Calculated properties

Task: estimate the rev-vdW-DF2 result for trigonal ordered Hg0.5Zn0.5S [P3m1, no. 156].
Answer: volume per atom 23 Å3/atom

Task: estimate the DFT-PBEsol result for monoclinic ordered Al0.75Ga0.25P [Cm, no. 8] (+1.2% uniaxial strain along [010]).
Answer: volume per atom 21 Å3/atom

Task: estimate the MS2 result for ZrTaSiGe [Pmm2].
Answer: volume per atom 17 Å3/atom

Task: estimate the DFT-PBEsol result for orthorhombic ordered Al0.5Ga0.5As [Pmn21, no. 31].
Answer: volume per atom 23 Å3/atom

When unstrained ScAlO3 (Pnma) is measured, the volume is 9.30 Å³/atom (293 K, diffraction).
Q: What does PET-OMat-S (machine-learned potential) give for monoclinic scandium aluminate [C2/m, no. 12] (+1.5% biaxial strain in the (001) plane)?
A: The volume per atom is 12 Å3/atom.

Task: estimate the DFT-r2SCAN result for monoclinic ordered ThSbSe0.5S0.5 [P21/m, no. 11] (at 3 GPa).
Answer: volume per atom 25 Å3/atom

Task: estimate the DFT-PBEsol result for orthorhombic Sn2Cu2AuAg3 [Amm2, no. 38] (-2.25% biaxial strain in the (001) plane).
Answer: volume per atom 17 Å3/atom

In experiments on DyTaO4 (P2/c), the volume is 12.36 Å³/atom (diffraction).
Task: estimate the MACE-MPA-0 (machine-learned potential) result for M'-type dysprosium tantalate (remark: not the ground state).
Answer: volume per atom 13 Å3/atom

Q: What does DFT-PBE give for tetragonal ordered W0.75Mo0.25O3 [P4, no. 75]?
A: The volume per atom is 14 Å3/atom.

Task: estimate the DFT-r2SCAN result for NbCo2Pt [P4/mmm].
Answer: volume per atom 13 Å3/atom

Task: estimate the DFT-PBEsol result for monoclinic Ti3Zr2HfN6 [Cm, no. 8].
Answer: volume per atom 11 Å3/atom

Q: What does PBE+D3(BJ) give for tetragonal CdGeS2 [I4/mcm, no. 140] (+2.25% uniaxial strain along [001])?
A: The volume per atom is 25 Å3/atom.

Q: What does DFT-PBE give for tetragonal CuMg4O5 [I4/mmm, no. 139]?
A: The volume per atom is 10 Å3/atom.

Q: What does SevenNet-l3i5 (machine-learned potential) give for Sr2ZrHfO6 [P4/mmm]?
A: The volume per atom is 14 Å3/atom.

Q: What does PET-MAD-S 1.6 (machine-learned potential) give for monoclinic MoTi3Si3Ge [Pm, no. 6] (+3% biaxial strain in the (001) plane)?
A: The volume per atom is 15 Å3/atom.

Task: estimate the DFT-PBE result for Cd2SSe [P-4m2].
Answer: volume per atom 28 Å3/atom

Q: What does SevenNet-l3i5 (machine-learned potential) give for monoclinic AlGaO3 [Cm, no. 8] (+1.5% uniaxial strain along [100])?
A: The volume per atom is 10 Å3/atom.

Q: What does SevenNet-0 (machine-learned potential) give for A15 CoV3 (+0.8% biaxial strain in the (001) plane)?
A: The volume per atom is 13 Å3/atom.

Task: estimate the MACE-MPA-0 (machine-learned potential) result for orthorhombic VNbSi4 [F222, no. 22] (at 2.5 GPa).
Answer: volume per atom 14 Å3/atom

Measurements on unstrained AlAs (F-43m) find a volume of 22.67 Å³/atom (diffraction).
Task: estimate the DFT (LDA) result for zinc-blende aluminum arsenide (-4.5% biaxial strain in the (001) plane).
Answer: volume per atom 22 Å3/atom

Task: estimate the PET-OMat-S (machine-learned potential) result for Pb2SiN2Cl2 [C2/m] (at 2 GPa).
Answer: volume per atom 21 Å3/atom

As measured, Pd2Sr (Fd-3m) has a volume of 19.77 Å³/atom (diffraction).
Task: estimate the DFT-PBE result for cubic Laves phase Pd2Sr [Fd-3m, no. 227].
Answer: volume per atom 21 Å3/atom

Q: What does PET-OMAD-S (machine-learned potential) give for Pb2SnTiO6 [P4/mmm] (at 4 GPa)?
A: The volume per atom is 13 Å3/atom.

Q: What does MACE-MPA-0 (machine-learned potential) give for Ti2CO2 [I-4m2] (at 8 GPa)?
A: The volume per atom is 12 Å3/atom.

Q: What does rev-vdW-DF2 give for tetragonal Sn5MgO6 [P4mm, no. 99] (remark: doubtful)?
A: The volume per atom is 18 Å3/atom.

Q: What does DFT-PBE give for monoclinic ZnCd2BeSe4 [Pm, no. 6]?
A: The volume per atom is 25 Å3/atom.

When Pd3Ti (Pm-3m) is measured, the volume is 13.94 Å³/atom (diffraction).
Task: estimate the DFT (LDA) result for L12 Pd3Ti.
Answer: volume per atom 14 Å3/atom

Measurements on unstrained TiO2 (P42/mnm) find a volume of 10.40 Å³/atom (diffraction).
Q: What does DFT-PBE give for titanium dioxide-II [Pbcn, no. 60] (-1.5% biaxial strain in the (010) plane)?
A: The volume per atom is 10 Å3/atom.

Task: estimate the DFT (LDA) result for trigonal TiPbNAs [P3m1, no. 156].
Answer: volume per atom 18 Å3/atom

Task: estimate the CHGNet 0.3.0 (machine-learned potential) result for Co3NiAl4 [R3] (-1.5% uniaxial strain along [11-20]).
Answer: volume per atom 12 Å3/atom

Task: estimate the PET-MAD-S 1.6 (machine-learned potential) result for orthorhombic ordered Ta0.5Nb0.5P [Imm2, no. 44] (-1% biaxial strain in the (001) plane).
Answer: volume per atom 16 Å3/atom

Q: What does PBE+U give for orthorhombic GdSeO3Cl [Pnma, no. 62]?
A: The volume per atom is 20 Å3/atom.